Task: estimate the AM05 result for Sc2In (P63/mmc).
Answer: enthalpy of formation -0.41 eV/atom

Task: estimate the DFT-PBEsol result for Cu3Ni3Sn2 (Amm2, orthorhombic) (+0.75% equibiaxial strain in (001)).
Answer: D(E) averaged from about 0.2 eV below to about 0.2 eV above E_F 0.517 states/eV per atom, strain energy 1.007 meV/atom and average in-plane stress (σ_xx + σ_yy)/2 (tensile > 0) 1.756 GPa

Q: What does DFT-PBE give for L12 Al3Li (ε_[111] = +0.75%, uniaxial)?
A: The D(E) averaged from about 0.2 eV below to about 0.2 eV above E_F is 0.315 states/eV per atom and the average Fermi velocity is 11.92 10⁵ m/s.

Task: estimate the HSE06@PBE result for rock-salt AgBr (Fm-3m, cubic).
Answer: theoretical smallest valence-to-conduction band gap at the same k-point 3.512 eV
Experimentally, AgBr (phase not stated) has a smallest direct gap of 4.44 eV (4.2 K, exciton peak plus binding energy, optical absorption).

Task: estimate the DFT-PBEsol result for anti-CdI2-type OTi2 (under biaxial strain of +1.5% in the (0001) plane, other dimensions fixed).
Answer: ⟨d_NN⟩ 2.125 Å, distance from titanium to the closest atom in its first coordination shell 2.125 Å and distance from Ti to its farthest first-shell neighbor 2.125 Å

Q: What does PBE+D3(BJ) give for Bi (P63/mmc)?
A: The D(E) averaged from about 0.2 eV below to about 0.2 eV above E_F is 0.616 states/eV per atom, the average Fermi velocity is 11.53 10⁵ m/s and the energy difference ΔE with respect to the R-3m phase is 76.00 meV/atom.

Q: What does PET-OMAD-S (machine-learned potential) give for CMg2Na2Se (Pmm2, orthorhombic)?
A: The average volume per atom is 21.7 Å^3/atom.

Q: What does WC give for MnNi6Pt (Fm-3m, cubic) (remark: doubtful: it includes the strain energy of another functional's geometry)?
A: The enthalpy of formation is -0.08 eV/atom.

Task: estimate the PBE0@PBE result for rhombohedral double perovskite Ba2BiO6Ta (-3% equibiaxial strain in (10-10)).
Answer: theoretical smallest valence-to-conduction band gap at the same k-point 3.871 eV
As measured, Ba2BiO6Ta (R-3) has a band gap of 3.2 eV (film, 40 nm, optical absorption).

Q: What does DFT-PBEsol give for Hf2ZrTiO8 (Cm)?
A: The distance from titanium to the closest atom in its first coordination shell is 1.922 Å and the distance from Ti to its farthest first-shell neighbor is 2.006 Å.

Task: estimate the revPBE+SOC result for cubic Br3CsPb (Pm-3m, cubic) (under 4.5 GPa) (remark: doubtful: the gap is so narrow that the bands may be inverted).
Answer: average electron effective mass 0.05 m0

Task: estimate the DFT-r2SCAN result for Al2Ba3Sn2 (Immm, orthorhombic).
Answer: unit-cell edge length a 4.612 Å, b 5.279 Å, cell parameter along the c axis 20.71 Å, ρ_calc 4.634 g/cm³ and ⟨d_NN⟩ 3.090 Å
In experiments on it, a = 4.594, b = 5.23, c = 20.634 Å (diffraction, on the paper's own axes).

Q: What does rigid-ion Morse (force field) give for BaO6SrTi2 (Amm2, orthorhombic) (ε_[001] = -4.5%, uniaxial) (remark: doubtful)?
A: The strain energy is 21.67 meV/atom and the tension-positive uniaxial stress is -12.77 GPa.

Q: What does PBE+D3(BJ) give for AlB3N4 (Pmm2, orthorhombic) (under 1 GPa)?
A: The average volume per atom is 10.0 Å^3/atom.

Task: estimate the DFT-r2SCAN result for ordered SnSe0.25Te0.75 (P4/mmm, tetragonal) (-3% equibiaxial strain in (001)) (remark: doubtful).
Answer: strain energy 25.91 meV/atom

Task: estimate the DFT (LDA) result for 1T-HfSe2 (P-3m1, trigonal) (remark: without LO-TO splitting).
Answer: maximum zone-center phonon frequency (no LO-TO splitting) 219 1/cm

Task: estimate the GFN1-xTB (tight binding) result for AlGa5N6 (Cm, monoclinic).
Answer: bulk modulus 98 GPa

Task: estimate the PET-MAD-S 1.6 (machine-learned potential) result for PbWO4 (I41/amd).
Answer: Hill shear modulus 17.23 GPa, polycrystalline Young's modulus (Hill) 47.71 GPa, elastic stiffness constant C11 113.3 GPa, elastic stiffness constant C12 35.54 GPa, elastic stiffness constant C13 46.05 GPa and elastic stiffness constant C33 142.6 GPa

Task: estimate the PBE+D3(BJ) result for Mo2NbS8W (Cm, monoclinic) (ε_[010] = -1.2%, uniaxial).
Answer: average volume per atom 17.2 Å^3/atom

Q: What does DFT-PBE give for YGaO3 (R32) (on the lattice of YAlO3)?
A: The theoretical energy gap is 3.38 eV.

Task: estimate the Stillinger-Weber (force field) result for HgSSeTe2Zn3 (P3m1, trigonal).
Answer: average volume per atom 25.8 Å^3/atom

Q: What does DFT-r2SCAN give for Al5CoCu (Cm, monoclinic)?
A: The distance from aluminum to the closest atom in its first coordination shell is 2.465 Å and the distance from Al to its farthest first-shell neighbor is 3.087 Å.

Task: estimate the EAM (force field) result for Co2Fe6Ni3Pt (Pm, monoclinic) (-1.2% equibiaxial strain in (001)).
Answer: strain energy 0.988 meV/atom and average in-plane stress (σ_xx + σ_yy)/2 (tensile > 0) -1.294 GPa

Q: What does WC give for rock-salt GaN?
A: The average volume per atom is 9.5 Å^3/atom.
Experiment gives GaN (P63mc) a volume of 11.52 Å³/atom (diffraction).

Q: What does DFT-PBE give for MnFePtNi9 (Amm2) (remark: doubtful: it includes the strain energy of another functional's geometry)?
A: The enthalpy of formation is -0.06 eV/atom.

Task: estimate the mBJ result for rutile O2Sn (P42/mnm, tetragonal) (ε_[100] = +2%, uniaxial).
Answer: average electron effective mass 0.29 m0
In experiments on unstrained O2Sn (rutile, P42/mnm), the electron mass is 0.24 m_e.

Task: estimate the DFT-PBE result for ordered PbSe0.5Te0.5 (P4/mmm, tetragonal) (ε_[110] = +0.75%, uniaxial).
Answer: strain energy 0.589 meV/atom and tension-positive uniaxial stress 0.770 GPa

Task: estimate the AM05 result for Mg2CdZnO4 (Pm) (remark: doubtful).
Answer: hole effective mass (harmonic mean over directions) 0.706 m0

Task: estimate the DFT-r2SCAN result for ScTi2V (Pmm2, orthorhombic) (with the lattice vectors of ScHf2V) (remark: doubtful).
Answer: D(E) averaged from about 0.2 eV below to about 0.2 eV above E_F 1.027 states/eV per atom, average Fermi velocity 2.019 10⁵ m/s, spin polarisation near the Fermi level -9.36 % and highest spin magnetic moment among all atomic sites 2.477 μ_B

Task: estimate the DFT-PBE result for ordered Hf0.75Zr0.25O2 (P-43m, cubic).
Answer: enthalpy of formation -3.47 eV/atom

Q: What does DFT-r2SCAN give for Hf2NbO10Zr2 (R-3m, rhombohedral) (remark: doubtful: it includes the strain energy of another functional's geometry)?
A: The enthalpy of formation is -3.46 eV/atom.

Q: What does DFT-PBE give for N2NbTi (P4/mmm, tetragonal) (ε_[001] = +0.8%, uniaxial)?
A: The strain energy is 1.031 meV/atom and the tension-positive uniaxial stress is 4.203 GPa.